First-principles data

Calculations on B3Sb2As (No. 44) (biaxially strained by -1.5% in the (001) plane) with HSE06+D3(BJ) yield a calculated smallest direct gap of 1.931 eV.
With PBEsol, we obtain for CrScH2 (No. 47) (+2% uniaxial deformation along [001]) a lowest optical phonon at the zone centre (negative if imaginary) of 165.2 cm⁻¹.
Calculations on Al4Fe4Sr3 (No. 217) with PBE yield a formation energy of -0.06 eV/atom.
With PBE+D3, we obtain for antifluorite Li2Se (Fm-3m) a volume of 17.2 Å³/atom. Experiment gives Li2Se (Fm-3m) a volume of 18.05 Å³/atom (diffraction).
With PBEsol, we obtain for ScBiO3 (No. 99) (pressure: 4 GPa) a lowest optical phonon at the zone centre (negative if imaginary) of -105.7 cm⁻¹.
With PET-OMAD-S (machine-learned potential), we obtain for GaN (+1% uniaxial deformation along [0001]) a volume of 11.5 Å³/atom. As measured, unstrained GaN (P63mc) has a volume of 11.52 Å³/atom (diffraction).
Calculations on WCuS4 (No. 2) with PBE yield a volume of 19.4 Å³/atom.
Calculations on ordered Sn0.3Ge0.7 (No. 8) with PBE yield a volume of 27.4 Å³/atom.
Calculations on In3As2Sb (No. 1) with r2SCAN yield a formation energy of -0.32 eV/atom.
Calculations on ordered ZnSn0.5Si0.5O3 (No. 14) with LDA (remark: doubtful: it includes the strain energy of another functional's geometry) yield a formation energy of -2.11 eV/atom.
With PBE+D3(BJ), we obtain for ordered Hf0.5Zr0.5SSe (No. 6) (+2.4% uniaxial deformation along [010]) a lattice constant a of 5.879 Å, a lattice constant b of 3.766 Å, a lattice constant c of 6.323 Å, a density of 5.835 g/cm³, a mean distance to the nearest neighbour of 2.582 Å and a shortest distance from Zr to its first shell of neighbours of 2.551 Å.
With PBE, we obtain for SrHg (Pm-3m) a volume of 32.5 Å³/atom. In experiments on it, the volume is 30.93 Å³/atom (diffraction).
Calculations on Ta2HfSrO8 (No. 8) (under biaxial strain of +1.5% in the (001) plane, other dimensions fixed) with PBEsol yield a mean distance to the nearest neighbour of 1.980 Å, a shortest distance from O to its first shell of neighbours of 1.832 Å and a longest distance from O to its first shell of neighbours of 2.123 Å.
Calculations on FeTiCaSrO6 (No. 216) with PBEsol yield a density of states within about 0.2 eV of the Fermi level of 0.313 states/eV per atom, a spin polarisation near the Fermi level of -98.99 % and a largest spin moment on one atom of 1.663 μB.
With PBE, we obtain for Ge2Si3C3Sn2 (No. 160) (under biaxial strain of +2.4% in the (0001) plane, other dimensions fixed) a density of states within about 0.2 eV of the Fermi level of 0.096 states/eV per atom, an energy relative to the unstrained cell of 13.92 meV/atom and a mean in-plane stress, positive in tension of 5.220 GPa.
Calculations on ordered TiS1.5Se0.5 (No. 156) (in the unit cell of Hf2S3Se) with PBE (remark: doubtful: the gap is so narrow that the bands may be crossed or inverted) yield a calculated smallest direct gap of 0.055 eV.